First-principles data

Q: What does MACE-MPA-0 (machine-learned potential) give for PdAs₂ (#15)?
A: The energy of formation is -0.3 eV per atom.

Q: What does DFT (PBEsol) give for antifluorite Na₂O?
A: The lattice constant a is 5.532 Å, the density is 2.432 g/cm³, the mean distance to the nearest neighbour is 2.395 Å and the mean distance from Na to its 4 nearest neighbours is 2.395 Å.
Measurements on Na2O (Fm-3m) find a = 5.55 Å (295 K) and a density of 2.395 g/cm³.

Task: estimate the MACE-MPA-0 (machine-learned potential) result for CdZnMg₂O₄ (#115) (periodic 1/1 multilayer).
Answer: energy of formation -2.0 eV per atom

Q: What does DFT (PBE) give for SnZrS₃Te (#3) (periodic 2/2 multilayer)?
A: The mean electron mass is 0.55 electron masses.

Task: estimate the DFT-LDA result for ScBiO₃ (#161).
Answer: energy of formation -2.6 eV per atom

Q: What does DFT (PBEsol) give for TiZrSi₂ (#31)?
A: The lattice constant a is 3.702 Å, the lattice constant b is 6.696 Å, the lattice constant c is 5.140 Å, the density is 5.090 g/cm³, the mean distance to the nearest neighbour is 2.526 Å and the mean distance from Ti to its 7 nearest neighbours is 2.631 Å.

Task: estimate the optB88-vdW result for a sheet of WS₂ (bilayer, 180° twist, S on top of S).
Answer: electron affinity 4.1 eV

Task: estimate the DFT-LDA result for a sheet of ZrSeTe.
Answer: density of states within about 0.2 eV of the Fermi level 0.274 states/eV per atom